First-principles data

Within EAM (force field), A15 Mo₃Al (#223) (at 6 GPa) is found to have a volume of 16.0 Å³ per atom. Within WC, TiAg2In (Fm-3m) is found to have a D(E) averaged from about 0.2 eV below to about 0.2 eV above E_F of 0.587 states/eV per atom and a mean magnitude of the group velocity on the Fermi surface of 3.791 10⁵ m/s. CdZnS₂ (#160) was studied in PBEsol, where its ΔE_f equals -0.69 eV per atom. anatase (titanium(IV) oxide) was studied in GFN1-xTB (tight binding) (remark: doubtful), where its harmonic average of the effective mass of holes over crystal directions equals 1.206 m_e. When it is measured, the hole mass is 0.8 m_e (anatase, 298 K). rutile iridium(IV) oxide (at 1.5 GPa) was studied in LDA, where its D(E) averaged from about 0.2 eV below to about 0.2 eV above E_F equals 0.464 states/eV per atom. hexagonal lithium iodate was studied in PBEsol, where its Hill shear modulus equals 27.13 GPa, its Young's modulus (Voigt–Reuss–Hill average) equals 66.16 GPa, its elastic modulus C11 equals 95.36 GPa, its elastic modulus C12 equals 36.31 GPa and its elastic modulus C13 equals 12.32 GPa. Experiment gives it a shear modulus of 22.4 GPa, a Young's modulus of 55 GPa, a C11 of 81.24 GPa (hexagonal, single crystal, 298 K, constant electric field), a C12 of 39 GPa (α, hexagonal, single crystal, 293 K, ultrasonic) and a C13 of 20.8 GPa (α, single crystal, constant electric field). rutile SnO2 (P42/mnm) (+1.5% biaxial strain in the (001) plane) was studied in LDA (VWN), where its harmonic average of the effective mass of holes over crystal directions equals 1.415 m_e. Within PBEsol, β-cristobalite-type germanium oxide (#122) is found to have a calculated lowest direct bandgap of 4.018 eV. In experiments on GeO2 (rutile, P42/mnm), the band gap is 4.68 eV (10 K, optical absorption). rock-salt magnesium monosulfide (#225) (-3% uniaxial strain along [110]) was studied in PBE, where its volume equals 17.5 Å³ per atom. As measured, unstrained MgS (Fm-3m) has a volume of 17.61 Å³/atom (diffraction). Within PBEsol, MgCu₂ (#191) (on the lattice of LaCu2) is found to have a mean nearest-neighbour distance of 2.678 Å and an average nearest-neighbor distance at the 12-coordinate Mg site of 3.099 Å. Within PBEsol, W2RuCu (I4/mmm) is found to have an electron-phonon resistivity at 300 K of 46.3 μΩ·cm. rock-salt silver monobromide was studied in r²SCAN+D3(BJ), where its effective mass of electrons equals 0.22 m_e. Experiment gives it an electron mass of 0.287 m_e (polaron). Within HSE06@PBE, zinc-blende aluminum monophosphide (#216) (+1.2% biaxial strain in the (001) plane) is found to have a calculated lowest direct bandgap of 3.978 eV. Experiment gives unstrained AlP (F-43m) a smallest direct gap of 3.55 eV (300 K). boron nitride (BN) (#216) (-1.5% biaxial strain in the (001) plane) was studied in GFN1-xTB (tight binding), where its calculated lowest direct bandgap equals 9.901 eV. Experimentally, BN (hexagonal (h-BN), P63/mmc) has a smallest direct gap of 6.45 eV (film, doped, 300 K, photocurrent excitation spectroscopy). Within PBE, SrGaSiH (P3m1) (+2% biaxial strain in the (0001) plane, other dimensions held) is found to have a harmonic average of the effective mass of holes over crystal directions of 0.518 m_e, a strain energy per atom of 7.059 meV/atom and an average in-plane stress (tensile positive) of 3.126 GPa. Within PBEsol, WSiC₂ (#186) is found to have an elastic modulus C33 of 486.8 GPa, an elastic modulus C44 of 82.99 GPa, a ν_H of 0.290, an isotropic aggregate V_P of 6.765 km/s, a polycrystalline shear wave velocity of 3.680 km/s and a Debye temperature from elastic constants of 541.0 K. zinc-blende carborundum was studied in rSCAN, where its volume equals 10.3 Å³ per atom. When SiC (F-43m) is measured, the volume is 10.35 Å³/atom (diffraction). RbInTe₂ (#140) was studied in PBEsol, where its effective mass of electrons equals 0.28 m_e. W4Al2CN (P-3m1) was studied in PBEsol, where its volume equals 12.8 Å³ per atom. β-AgI (P63mc) (at 2 GPa) was studied in PBEsol, where its elastic modulus C33 equals 57.35 GPa, its elastic modulus C44 equals 3.69 GPa, its ν_H equals 0.451, its isotropic aggregate V_P equals 2.872 km/s, its polycrystalline shear wave velocity equals 0.861 km/s and its Debye temperature from elastic constants equals 92.20 K. In experiments on AgI (B3, F-43m) at ambient pressure, the transverse speed of sound is 0.86 km/s (polycrystal). In experiments on AgI (phase not stated) at ambient pressure, the longitudinal speed of sound is 2.29 km/s (298 K). In experiments on AgI (wurtzite, P63mc) at ambient pressure, the C33 is 35.4 GPa (298 K), the C44 is 3.7 GPa (298 K) and the Poisson's ratio is 0.413 (298 K, Hill average of measured single-crystal constants, ultrasonic pulse). In experiments on AgI (β, P63mc) at ambient pressure, the Debye temperature is 116 K (single crystal). Within PBE0@PBE, AlBP₂ (#115) is found to have a calculated lowest direct bandgap of 2.096 eV. Within PBE+D3, hexagonal close-packed lutecium (at 1.5 GPa) is found to have a D(E) averaged from about 0.2 eV below to about 0.2 eV above E_F of 1.545 states/eV per atom and a mean magnitude of the group velocity on the Fermi surface of 3.416 10⁵ m/s. Within PBEsol0, B₂PSb (#115) (at 6 GPa) is found to have a calculated lowest direct bandgap of 1.964 eV. HfNbC₂ (#164) was studied in PBEsol, where its Debye temperature from elastic constants equals 566.5 K.